Calculated properties

* orthorhombic STO (Amm2): r2SCAN (remark: without LO-TO splitting) highest-frequency Γ mode without LO–TO splitting 549 1/cm; vs observed: SrTiO3 (cubic perovskite, Pm-3m): highest zone-centre phonon = 546 cm⁻¹ (earlier experimental reports)
* Pb5Si3 (R3m): PET-OMat-S (machine-learned potential) (remark: without LO-TO splitting) highest-frequency Γ mode without LO–TO splitting 270 1/cm
* β-lithium nitride, +2.25% biaxial (10-10) strain at constant perpendicular cell length: LDA (remark: without LO-TO splitting) highest-frequency Γ mode without LO–TO splitting 609 1/cm
* rhombohedral SrZr3O6 (strontium zirconium oxide) (R32): MACE-MPA-0 (machine-learned potential) (remark: without LO-TO splitting) highest-frequency Γ mode without LO–TO splitting 602 1/cm
* tetragonal SnWO5 (tin tungsten oxide) (I4mm): PBE (remark: without LO-TO splitting) highest-frequency Γ mode without LO–TO splitting 992 1/cm
* 1T-tin diselenide (P-3m1), +1% uniaxial deformation along [1-100]: MACE-MPA-0+D3(BJ) (machine-learned potential) (remark: without LO-TO splitting) highest-frequency Γ mode without LO–TO splitting 211 1/cm
* hexagonal MgFeGe (magnesium iron germanide) (P-62m): SevenNet-0 (machine-learned potential) (remark: without LO-TO splitting) highest-frequency Γ mode without LO–TO splitting 258 1/cm
* trigonal GaAlBi2 intermetallic (P3m1): PET-OMAD-S (machine-learned potential) (remark: without LO-TO splitting) highest-frequency Γ mode without LO–TO splitting 272 1/cm
* cubic cobalt monogermanide (P213), in the unit cell of CoSi: PBE (remark: without LO-TO splitting) highest-frequency Γ mode without LO–TO splitting 355 1/cm
* orthorhombic Ag4AuCuSn2 intermetallic (Amm2): PET-OMat-S (machine-learned potential) (remark: without LO-TO splitting) highest-frequency Γ mode without LO–TO splitting 143 1/cm
* tetragonal gold(I) iodide (P42/ncm), +4.5% biaxial (001) strain at constant perpendicular cell length: PBE+D3(BJ) (remark: without LO-TO splitting) highest-frequency Γ mode without LO–TO splitting 196 1/cm
* tetragonal SrCaPI (P4/mmm): PBEsol (remark: without LO-TO splitting) highest-frequency Γ mode without LO–TO splitting 207 1/cm
* copper monotelluride, two-dimensional (2D) nanosheet: PET-OMAD-S (machine-learned potential) (remark: without LO-TO splitting) highest-frequency Γ mode without LO–TO splitting 210 1/cm
* hexagonal InAlN2 (indium aluminum nitride) (P-6m2), in the unit cell of GaAlN2: PBEsol (remark: without LO-TO splitting) highest-frequency Γ mode without LO–TO splitting 902 1/cm
* trigonal GeZnO2 (P3m1): MACE-MPA-0 (machine-learned potential) (remark: without LO-TO splitting) highest-frequency Γ mode without LO–TO splitting 508 1/cm
* Ge7C3 (Imm2): GFN1-xTB (tight binding) (remark: without LO-TO splitting) highest-frequency Γ mode without LO–TO splitting 563 1/cm